First-principles data

crystal & symmetry & system & functional & result & measured \\
\hline
MoTe2 (molybdenum ditelluride) & P-6m2 & at 2 GPa & DFT-HSE06 & calculated smallest direct gap 1.473 eV; hole mass (harmonic mean over directions) 1.603 m_e; median energy of the optical transitions 3.723 eV & MoTe2 (P63/mmc) at ambient pressure: smallest direct gap 1.03 eV (room-temperature photoluminescence) \\
Nb4SSe6Te & Cm & - & vdW-DF-cx & density of states within about 0.4 eV of the Fermi level 0.724 states/eV per atom & - \\